DFT results

CaLuCrO4 (Cmcm) by PBE+U => V/N 12 Å³/atom
SnGeSi (Cm), (001) in-plane biaxial strain of +1.6% by MACE-MPA-0 (machine-learned potential) => V/N 26 Å³/atom
HgZn3S2Se2 (P3m1) by PBE+D4 => V/N 23 Å³/atom
gadolinium rhodium carbide (Gd₂Rh₅C₄) (Fmmm) by PBE+U => V/N 13 Å³/atom
SiO₂ (Pna2₁), uniaxial strain ε = +1.2% along [010] by PBEsol => V/N 15 Å³/atom [lab value: unstrained SiO2 (P3121): volume = 12.58 Å³/atom (diffraction)]
Hf₄C₃N (Pm-3m) by PBEsol => V/N 12 Å³/atom
zirconium nitride (ZrN) (P6₃/mmc) by MACE-MPA-0 (machine-learned potential) => V/N 13 Å³/atom [lab value: ZrN (Fm-3m): volume = 11.99 Å³/atom (diffraction)]
W by r2SCAN => V/N 16 Å³/atom [lab value: volume = 15.85 Å³/atom (diffraction)]